Computed values

## MnIr5 (C2/m)
r2SCAN meta-GGA results
cell volume per atom: 14 Å^3/atom

## monoclinic Gd1 Mo1 O6 Sr2 (P2_1/c)
HSE06 hybrid DFT results
cell volume per atom: 14 Å^3/atom

## hexagonal Al2 Mn1 Si1 (P6_3/mmc)
r2SCAN meta-GGA results
cell volume per atom: 14 Å^3/atom

## hexagonal Co3 Fe1 (P-6m2)
revTPSS results
cell volume per atom: 11 Å^3/atom

## tetragonal Au3 Ba1 Ge1 (P4/nmm)
r2SCAN meta-GGA results
cell volume per atom: 24 Å^3/atom

## monoclinic Cl1 La3 Mn2 S6 (P2_1)
r2SCAN meta-GGA results
cell volume per atom: 24 Å^3/atom

## monoclinic B1 C1 Nd2 (C2/m)
optB86b-vdW results
cell volume per atom: 21 Å^3/atom

## CsK2Sb (Fm-3m)
r2SCAN+rVV10 results
cell volume per atom: 39 Å^3/atom

## monoclinic Li1 Te2 V1 (C2/m)
r2SCAN+rVV10 results
cell volume per atom: 23 Å^3/atom

## Ruddlesden-Popper Ba3Zr2S7 (I4/mmm)
r2SCAN meta-GGA results
cell volume per atom: 27 Å^3/atom
observed: volume = 26.55 Å³/atom (295 K, diffraction)

## monoclinic Cr3 Fe3 Li4 O16 Sb2 (Cm)
r2SCAN+U results
cell volume per atom: 10 Å^3/atom

## α-SnS
r2SCAN+rVV10 results
cell volume per atom: 25 Å^3/atom
observed: volume = 24.54 Å³/atom (diffraction)

## orthorhombic Ag1 Y3 (Pnma)
r2SCAN meta-GGA results
cell volume per atom: 29 Å^3/atom

## orthorhombic Mn1 Sc1 Si2 (Pbam)
r2SCAN meta-GGA results
cell volume per atom: 15 Å^3/atom

## monoclinic Al1 Cu1 O8 W2 (C2/c), spin-restricted
r2SCAN meta-GGA results
cell volume per atom: 10 Å^3/atom

## monoclinic Al5 Cu6 (Cm)
r2SCAN meta-GGA results
cell volume per atom: 13 Å^3/atom